Computed values

rhombohedral AsSb3STe5 (space group R3m, No. 160) by MACE-MPA-0+D3(BJ) (machine-learned potential) -> average volume per atom 28.7 Å³/atom
PtSe2, sheet by revPBE -> me* 0.34 m_0
hexagonal AlBN2 (space group P-6m2, No. 187) by r²SCAN+rVV10 -> a-axis length 2.860 Å, unit cell dimension c 6.902 Å, density ρ 2.236 g/cc, avg. NN distance rNN 1.651 Å
rhombohedral LiPrTl2 (space group R-3m, No. 166), biaxial ε∥ = -1.2%, (10-10) plane by PBE -> calculated VBM–CBM gap 0.00 eV
MgHfSi2O7 (space group C2), +1.2% biaxial strain in the (010) plane by PET-MAD-S 1.6 (machine-learned potential) -> E_strained − E_unstrained 2.473 meV/atom, mean in-plane stress (negative in compression) 2.905 GPa
orthorhombic ordered Sn0.5Ge0.5O2 (space group Pmn21, No. 31), biaxial ε∥ = -1.6%, (001) plane by HSE06@PBE -> calculated VBM–CBM gap 2.58 eV
Sc3AlN4 (space group Pmmm) by PBEsol -> energy relative to the ordered I4/mmm structure -17.99 meV/atom
trigonal ScGaAl2N4 (space group P3m1, No. 156), biaxial ε∥ = -0.5%, (0001) plane by PBEsol -> calculated minimum vertical band gap 3.063 eV
rhombohedral TiSiC2 (space group R3m, No. 160), -1.6% strain applied along the [0001] axis by r²SCAN+D3(BJ)-ATM -> lowest optical phonon frequency at Γ (imaginary shown as negative) 182.4 1/cm
tetragonal CaTl2Sn (space group P4/mmm, No. 123) by r²SCAN -> formation energy from the elements -0.31 eV atom⁻¹
beta-MoGe2, +1% (001) biaxial strain, out-of-plane dimension fixed by PET-OMat-S (machine-learned potential) -> E_strained − E_unstrained 3.643 meV/atom, mean in-plane stress (negative in compression) 3.725 GPa
Ge5Si11 (space group Pm), +1% biaxial strain in the (001) plane by GLLB-SC -> me* 0.28 m_0
trigonal Zr8Al2C3N3 (space group P-3m1, No. 164) by MACE-MPA-0 (machine-learned potential) -> formation energy from the elements -1.11 eV atom⁻¹
tetragonal BiVO4 (space group P-4m2, No. 115) by PBE -> a-axis length 3.459 Å, unit cell dimension c 6.194 Å, density ρ 7.258 g/cc, avg. NN distance rNN 2.042 Å, shortest Bi–neighbor distance in the first coordination shell 2.213 Å, longest Bi bond length in the first coordination shell 2.213 Å; vs experimental value: BiVO4 (pucherite, Pbcn): density 6.57 g/cm³ (calculated from X-ray cell)
tetragonal Cd2HgSeTe2 (space group I-4m2, No. 119) by WC -> average volume per atom 32.1 Å³/atom
monoclinic HfTaSi8C10 (space group Cm, No. 8) by PBEsol -> average DOS within approximately ±0.4 eV of the Fermi level 0.154 states/eV per atom
Cd4Se3S (space group P-43m) by PBEsol (remark: without LO-TO splitting) -> top zone-centre optical mode 258 1/cm
MoReSe4, nanosheet, in-plane strain: +2%, biaxial by PBE -> average DOS within approximately ±0.2 eV of the Fermi level 0.501 states/eV per atom
orthorhombic Cd7S2Se5 (space group Immm, No. 71), 29% unlike-species pairs, Immm ordering by PBE -> density ρ 6.467 g/cc, avg. NN distance rNN 2.803 Å, a-axis length 4.000 Å, lattice parameter b 5.686 Å, unit cell dimension c 28.13 Å
cubic PbTiO3 by r²SCAN -> hole eff. mass (directional harmonic avg.) 0.447 m_0
CsCl-type SiRu (space group Pm-3m) by PBE -> average volume per atom 12.7 Å³/atom
monoclinic B6N5As (space group Cm, No. 8) by PBEsol -> average volume per atom 7.0 Å³/atom
rhombohedral ScGaO3 (space group R32, No. 155), cell parameters taken from InGaO3 by PBE -> avg. NN distance rNN 2.057 Å, average of the 6 shortest interatomic distances from the Sc site 2.171 Å
hexagonal MoP (space group P63/mmc, No. 194) by PBEsol -> average volume per atom 14.2 Å³/atom; vs experimental value: MoP (P-6m2): volume 14.35 Å³/atom (diffraction)